First-principles data

In experiments on Al2Pt (Fm-3m), the volume is 17.20 Å³/atom (diffraction).
Q: What does vdW-DF-cx give for fluorite-type Al2Pt [Fm-3m, cubic]?
A: The volume is 17.2 Å3/atom.

Task: estimate the TPSS result for a 2D slab of TiSn2S6 (in-plane strain: +1.5%, biaxial).
Answer: theoretical electronic band gap 0.73 eV

Task: estimate the DFT-PBE result for W2Mo3 [C2/m, monoclinic] (-1% [001] uniaxial strain).
Answer: volume 15.8 Å3/atom

Task: estimate the rigid-ion Morse (force field) result for rutile stannic oxide (-2% [100] uniaxial strain).
Answer: ΔE vs. the undeformed cell 2.662 meV per atom and uniaxial stress σ (positive in tension) -3.521 GPa

Q: What does DFT-PBEsol give for yttrium(III) oxide (Y2O3) [P-3m1, trigonal] (constrained to the La2O3 lattice)?
A: The ⟨d_NN⟩ is 2.395 Å and the mean bond length between the Y site and its 7 nearest neighbours is 2.506 Å.

Task: estimate the MS2 result for TaNbVN3 [P3m1, trigonal] (-1% [1-100] uniaxial strain).
Answer: average DOS within approximately ±0.2 eV of the Fermi level 0.081 states/eV per atom

Q: What does DFT-PBE give for Co3Ni2Ru [P-3m1, trigonal]?
A: The average DOS within approximately ±0.2 eV of the Fermi level is 1.291 states/eV per atom, the spin polarisation in the vicinity of the Fermi level is -44.97 % and the maximum site-projected spin moment is 1.814 Bohr magnetons.

Q: What does DFT-PBEsol give for Hf2V [P-6m2, hexagonal]?
A: The volume is 18.7 Å3/atom.

Q: What does vdW-DF2 give for PtNi3TiSi [P3m1, trigonal]?
A: The average DOS within approximately ±0.4 eV of the Fermi level is 0.717 states/eV per atom.

Task: estimate the DFT-PBE result for Pb2SSe [R-3m, rhombohedral].
Answer: formation energy -0.55 eV per atom

Task: estimate the rev-vdW-DF2 result for GeBiSbTe4 [R3m, rhombohedral] (ε_biax = +1% in the (0001) plane).
Answer: strain along the (0001) plane normal -1.113 %

In the lab, Si0.5Ge0.5 (alloy, amorphous) shows an optical gap of 1.45 eV (film, hydrogenated a-Si,Ge:H, about 50 at.% Ge, glow discharge, Tauc plot).
Q: What does GFN1-xTB (tight binding) give for SiGe [Imm2, orthorhombic]?
A: The theoretical electronic band gap is 0.27 eV.